| compound | symmetry | functional | elastic Debye temperature [K] | measured |
|---|---|---|---|---|
| Al$_{3}$GaInSb$_{5}$ | Imm2, orthorhombic | PET-OMat-S (machine-learned potential) | 244.7 | - |
| AuO$_{2}$Sc | R-3m, rhombohedral | MACE-MPA-0 (machine-learned potential) | 297.6 | - |
| AgBiI$_{6}$Li$_{2}$ | R3, rhombohedral | GGA-PBEsol | 121.5 | - |
| InNiTi | P-62m, hexagonal | GGA-PBEsol | 341.8 | - |
| F$_{6}$MgZn$_{2}$ | P-31m, trigonal | GGA-PBEsol | 454.2 | - |
| AgInO$_{8}$Se$_{2}$ | C2/m, monoclinic | GGA-PBEsol | 273.8 | - |
| CaHfO$_{3}$ | Imma, orthorhombic | GGA-PBEsol | 530.3 | - |
| K$_{2}$SnTe$_{4}$Zn | I-42m, tetragonal | GGA-PBEsol | 157.3 | - |
| BiBrSr$_{4}$Te$_{2}$ | I4/mmm, tetragonal | GAM | 179.3 | - |
| F$_{6}$GeHg | R-3, rhombohedral | PBEsol+D3 | 231.9 | - |
| InLa$_{2}$NaTe$_{4}$ | P2/m, monoclinic | GGA-PBEsol | 174.4 | - |
| PbCl2-type CaF$_{2}$ | - | PET-OMAD-S (machine-learned potential) | 433.0 | CaF2 (Fm-3m): Debye temperature = 513.6 K (from elastic constants, ultrasonic elastic constants at low temperature) |
| GaKO$_{2}$ | I-42d, tetragonal | DFT-LDA | 368.5 | - |
| Ca$_{2}$Se$_{5}$Si | Cm, monoclinic | GGA-PBEsol | 183.4 | - |
| GePdSiTi | Pmn2$_{1}$, orthorhombic | HSE | 396.6 | - |
| ScPtCoIn | F-43m | GGA-PBEsol | 313.4 | - |
| CuIr | P4/nmm, tetragonal | GGA-PBEsol | 375.6 | - |
| MoNi | P4/mmm | GGA-PBEsol | 440.8 | - |
| Bi$_{2}$CdSe$_{2}$Te$_{2}$ | C2, monoclinic | GGA-PBEsol | 151.2 | - |
| TiVMoIr | F-43m | GGA-PBEsol | 449.9 | - |
| I$_{3}$Li$_{7}$O$_{2}$ | I4/mmm, tetragonal | GGA-PBEsol | 294.9 | - |
| MgPbS$_{3}$Se$_{3}$Sn$_{4}$ | P2/m, monoclinic | MACE-MPA-0 (machine-learned potential) | 213.6 | - |
| TaWMoSi6 | Fmm2 | GGA-PBEsol | 612.0 | - |
| Cu$_{3}$GaO$_{6}$Y$_{2}$ | C2/m, monoclinic | MACE-MPA-0 (machine-learned potential) | 368.1 | - |
| AgF$_{3}$Sn | P1, triclinic | GGA-PBEsol | 160.8 | - |
| Cu$_{2}$O$_{5}$Sr$_{3}$ | Immm, orthorhombic | GGA-PBEsol | 461.8 | - |
| In$_{3}$Ta | I4/mmm, tetragonal | GGA-PBEsol | 268.3 | - |
| Ti2VBi | P4/mmm | GGA-PBEsol | 322.8 | - |
| MoP$_{2}$ | C2/m, monoclinic | GGA-PBEsol | 618.4 | - |
| Sc2ZnGeO6 | R3 | GGA-PBEsol | 545.5 | - |
| Be2HgZnTe4 | P3m1 | GGA-PBEsol | 220.4 | - |
| FrBrCl | C2/m | GGA-PBEsol | 99.25 | - |